With SevenNet-0 (machine-learned potential), we obtain for HfZrNb2O8 (P-4m2) (+3% biaxial strain in the (001) plane) a cell volume per atom of 11.8 Å³ per atom.

Calculations on orthorhombic In2Ni3Pd3Sb2 (Pmm2, #25) with PBEsol yield a cell volume per atom of 17.0 Å³ per atom.

Experiment gives WB2 (P63/mmc) a volume of 8.91 Å³/atom (diffraction). Calculations on ω-tungsten diboride with PBEsol yield a cell volume per atom of 9.1 Å³ per atom.

Calculations on monoclinic ordered SnS1.25Se0.25Te0.5 (Cm, #8) with PBE (remark: doubtful: it includes the strain energy of another functional's geometry) yield a ΔEf of -0.25 eV/atom.

Calculations on rhombohedral AlGa2LuS6 (R3, #146) (+4.5% biaxial strain in the (0001) plane) with PBEsol yield an effective mass of electrons of 0.17 m_e.

Calculations on YMg2 (P6/mmm) with PET-MAD-S 1.6 (machine-learned potential) yield a lowest zone-centre optic mode frequency (negative when imaginary) of 60.28 cm^-1.

Calculations on a sheet of BiCl3 (+1.6% uniaxial strain in its plane, at right angles to a shortest lattice vector, other dimensions held) with HSE06 yield a calculated lowest direct bandgap of 4.247 eV.

With AM05, we obtain for a sheet of HfSnS4 a ΔEf of -0.89 eV/atom.

Calculations on tetragonal MgO4Sn3 (P4mm, #99) with SCAN yield an effective mass of electrons of 0.48 m_e.

Calculations on a sheet of PbI2 (-1% biaxial strain in its plane) with PBE0@PBE yield an electron affinity of 3.12 eV.

With SCAN, we obtain for monoclinic ordered Sc0.75In0.25N (P21/m, #11) (-0.75% uniaxial strain along [100]) a mh* (harmonic average over directions) of 0.543 m_e.

With PBE, we obtain for CuGaPCl (I212121) (-0.5% biaxial strain in the (001) plane) a calculated bandgap energy of 0.83 eV.

Calculations on monoclinic HfO4V (P21/c, #14) with PBEsol yield a density of states within about 0.4 eV of the Fermi energy of 0.419 states/eV per atom, a spin polarization ratio near the Fermi energy of 95.53 % and a largest local spin magnetic moment μ_spin of 0.784 μ_B.

With LDA, we obtain for hexagonal titanium orthosilicate (TiSiO4) (P-6m2, #187) (+2% uniaxial strain along [1-100]) (remark: doubtful) a mh* (harmonic average over directions) of 1.672 m_e.

Experiment gives unstrained AlCu (η, C2/m) a density of 5.31 g/cm³. Calculations on eta2-AlCu (+3% biaxial strain in the (001) plane) with r2SCAN yield an a of 12.32 Å, a cell length b of 4.188 Å, a c of 6.858 Å, a density of 5.274 g/cm3, a mean NN distance of 2.462 Å and a d_min(Al–first shell) of 2.411 Å.

Calculations on rhombohedral Hf3N8Si3 (R3, #146) with PBEsol yield an effective mass of electrons of 1.02 m_e.

Calculations on orthorhombic F7HfMnTl (Cmcm, #63) with r2SCAN yield a magnetization M of 0.50 μB/atom.

With r2SCAN, we obtain for hexagonal C2PbSi (P-6m2, #187) a calculated bandgap energy of 0.00 eV.

With WC, we obtain for tetragonal AuZr2 (I4/mmm, #139) (on the lattice of CuZr2) a calculated bandgap energy of 0.00 eV.

With MACE-MPA-0+D3(BJ) (machine-learned potential), we obtain for alpha-V2O5 (Pmmn) (-3.6% biaxial strain in the (001) plane, other dimensions held) an energy relative to the unstrained structure of 30.29 meV per atom and an avg. in-plane stress (+ = tension) of -10.76 GPa.

Calculations on trigonal Al3AsPSb (P3m1, #156) (on the lattice of Ga3PAsSb) with PBE (remark: without LO-TO splitting) yield a highest phonon wavenumber at q = 0 (without LO–TO splitting) of 405 cm^-1.

Calculations on m-zirconia (-1.5% biaxial strain in the (010) plane) with rigid-ion Morse (force field) yield an energy relative to the unstrained structure of 4.479 meV per atom and an avg. in-plane stress (+ = tension) of -4.286 GPa.

Calculations on orthorhombic Co2Fe2YZr (Imm2, #44) with PBEsol yield a magnetization M of 0.81 μB/atom.

Measurements on LiNbO3 (R3c) at ambient pressure find a band gap of 4.0 eV (approximate value). Calculations on rhombohedral lithium niobate (LiNbO3) (R3c, #161) (at 12 GPa) with HSE06@PBE yield a calculated bandgap energy of 5.59 eV.

Calculations on hexagonal GaLuO3 (P63/mmc, #194) (+1% biaxial strain in the (0001) plane) with HSE06@PBE yield a calculated bandgap energy of 4.38 eV.

With MACE-MPA-0 (machine-learned potential), we obtain for IrCuAl (P3m1) a cell volume per atom of 13.7 Å³ per atom.

With PET-MAD-S 1.6+D3(BJ) (machine-learned potential), we obtain for hexagonal gallium phosphide (GaP) (P63mc, #186) (on the lattice of InP) a lowest zone-centre optic mode frequency (negative when imaginary) of 87.75 cm^-1.

Calculations on monoclinic MgO3Zn2 (Cm, #8) with rigid-ion Morse (force field) yield a cell volume per atom of 11.8 Å³ per atom.

Experimentally, KTa0.5Nb0.5O3 (alloy) has a band gap of 3.6 eV. With GW (G0W0@PBEsol), we obtain for K2TaNbO6 (P4/mmm) a calculated bandgap energy of 2.76 eV.

Calculations on a 2D slab of molybdenum ditelluride (MoTe2) (+1.6% uniaxial strain in its plane, at right angles to a shortest lattice vector) with r2SCAN yield a calculated bandgap energy of 1.08 eV.

Calculations on tetragonal O3PbV (spins ferromagnetic) with LDA (remark: doubtful: it includes the strain energy of another functional's geometry) yield a ΔEf of -2.07 eV/atom.

Calculations on tetragonal ordered Hf0.25Ti0.75O2 (P-4m2, #115) with GFN1-xTB (tight binding) yield a calculated bandgap energy of 1.51 eV.